DFT results

Crystal; Space group; Case; Functional; Remark; Result; measured
Pb5Se4Te; R-3m; (11-20) surface, 6.5 Å film; DFT-LDA; doubtful: it includes the strain energy of another functional's geometry; specific surface energy 0.65 J/m^2; -
NbO₄V; I4̄m2; (100) surface plane, 7.8-Å-thick slab; r2SCAN meta-GGA; -; net magnetic moment μ 0.33 μ_B/atom; -
S₃SeW₂; Cm; atomically thin sheet, 3-layer; PBE+D3(BJ); -; "mean nearest-neighbour distance 2.428 Å; thickness d from the bottommost to the topmost atom 15.68 Å; average layer-to-layer distance 6.184 Å"; -
AsIn₂P; P3m1; -; HSE06@PBE; -; computed E_g 0.75 eV; -
CsNiCl3-type Br₃CdCs; -; (101̄0) surface plane, 19.8-Å-thick slab; PBE0@PBE; -; IP 6.96 eV; -
AlBN₂; -; slab model of the (112̄0) surface, approximately 9 Å thick, {110} in cubic notation, with arsenic replacing the outermost nitrogen; DFT (PBE); -; conduction band minimum below the vacuum level 3.65 eV; -
zinc-blende ZnS; F-43m; (110) surface, 5.7 Å film; PBE+D3(BJ); -; conduction band minimum below the vacuum level 3.51 eV; electron affinity = 3.8 eV ((110) face, photoemission ionisation energy minus band gap)
Mg₅O₆Zn; Cmmm; (010) surface plane, 6.3-Å-thick slab; HSE06 hybrid DFT; -; computed minimum direct band gap 4.751 eV; -
HfZr3Nb2C3N3; Pm; -; PET-OMat-S (machine-learned potential); -; atomic volume 12.0 Å3/atom; -
Pb2Be2MgS5; C2/m; (100) surface, 19.3 Å film; r2SCAN meta-GGA; -; IP 5.56 eV; -
L21 Mn₂SiV; -; (110) surface plane, 5.9-Å-thick slab; DFT (PBE); doubtful: it includes the strain energy of another functional's geometry; specific surface energy 2.69 J/m^2; -
Mo₃W₄; I4/mmm; (110) surface plane, 4.4-Å-thick slab; r2SCAN meta-GGA; -; specific surface energy 3.17 J/m^2; -
Al₂GaSb₃; Cm; neutral antimony vacancy defect (site 1 of 4), supercell size: 36 atoms; r2SCAN meta-GGA; -; computed energy of the lowest unoccupied state relative to the highest occupied state 0.000 eV; -
TaGe2; P6222; (0001) surface, 9.1 Å film; vdW-DF-cx; -; near-Fermi-level density of states (DOS, window half-width ≈ 0.2 eV) 0.646 states/eV per atom; -
Sn3Ge3P7N; P-6; -; DFT (PBEsol); -; "near-Fermi-level density of states (DOS, window half-width ≈ 0.4 eV) 0.098 states/eV per atom; maximum phonon frequency at Γ (simulation cell) 685.9 1/cm"; -
C₂TaZr; R3̄m; hafnium-for-zirconium substitution, site fraction 1/7; DFT (PBE); -; near-Fermi-level density of states (DOS, window half-width ≈ 0.4 eV) 0.280 states/eV per atom; -
AgLiMg₂; Fm3̄m; -; DFT (PBEsol); -; "near-Fermi-level density of states (DOS, window half-width ≈ 0.2 eV) 0.337 states/eV per atom; Fermi velocity averaged over the Fermi surface 10.59 10⁵ m/s"; -
GeSi₃W₂; Amm2; neutral germanium vacancy defect, supercell size: 36 atoms; r2SCAN meta-GGA; -; "average outward movement of the atoms coordinating the defect site -0.053 Å; maximum host-atom displacement Δr_max 0.196 Å"; -
Ge₄MgO₁₂Zn₃; C2; -; DFT (PBE); -; "theoretical density 4.769 g/cm3; mean nearest-neighbour distance 1.816 Å; lattice constant a 10.11 Å; b-axis lattice constant 9.406 Å; unit cell dimension c 5.439 Å; lattice angle β of the conventional cell 108.8 degrees"; -
L12 MnPt₃; Pm3̄m; (111) surface plane, 8.9-Å-thick slab; revPBE; -; "spin polarisation near the Fermi level 1.57 %; maximum local spin moment 3.977 μ_B"; -
HfSe₄Ti; P3̄m1; -; r2SCAN+rVV10; doubtful: the average over energy may be far from the value at the Fermi level itself, and can even change the other way; near-Fermi-level density of states (DOS, window half-width ≈ 0.4 eV) 0.162 states/eV per atom; -
Cr₅Te₈; C2/m; iron-for-chromium substitution (7-fold site), site fraction 1/10; DFT-LDA; doubtful; energy of substitution 0.08 eV; -
MnP-type CrP; -; (100) surface plane, 5.3-Å-thick slab; SevenNet-0 (machine-learned potential); -; specific surface energy 2.01 J/m^2; -
AuCoCuIn; F4̄3m; (110) surface plane, 4.3-Å-thick slab; DFT-LDA; -; near-Fermi-level density of states (DOS, window half-width ≈ 0.2 eV) 1.133 states/eV per atom; -
TiPtSe2Te2; Pm; -; rev-vdW-DF2; -; atomic volume 23.9 Å3/atom; -
CNb; F4̄3m; -; DFT (PBE); -; near-Fermi-level density of states (DOS, window half-width ≈ 0.4 eV) 0.501 states/eV per atom; -
HfNbS₄; -; atomically thin sheet; DFT (PBE); -; "lattice constant a 3.441 Å; mean nearest-neighbour distance 2.508 Å; thickness d from the bottommost to the topmost atom 3.179 Å; average distance from Hf to its 6 nearest neighbors 2.564 Å; average distance from Nb to its 6 nearest neighbors 2.498 Å"; -
NiSi; Pmmn; copper-for-nickel substitution, site fraction 1/16; r2SCAN meta-GGA; -; "unit cell dimension c 4.681 Å; mean distance between the dopant and its 10 nearest neighbours 2.501 Å; volume change per atom 0.645 %"; -
Ga₂InP₃; P3m1; neutral hydrogen at an interstitial site, supercell size: 24 atoms; r2SCAN meta-GGA; -; "computed width of the largest electronic gap close to E_F 1.339 eV; computed energy of the lowest unoccupied state relative to the highest occupied state 0.000 eV"; -
Mg4ZnO5; C2/m; Li substituting for Mg (site 1 of 2), 25% Li; PBE+D3(BJ); -; "computed width of the largest electronic gap close to E_F 4.025 eV; computed energy of the lowest unoccupied state relative to the highest occupied state 0.000 eV"; -
L12 Al₃Li; -; (111) surface plane, 14.0-Å-thick slab; DFT (PBE); -; WF 3.89 eV; -
CoIrSi₄; R3̄m; (112̄0) surface plane, 3.9-Å-thick slab; DFT (PBE); -; WF 4.84 eV; -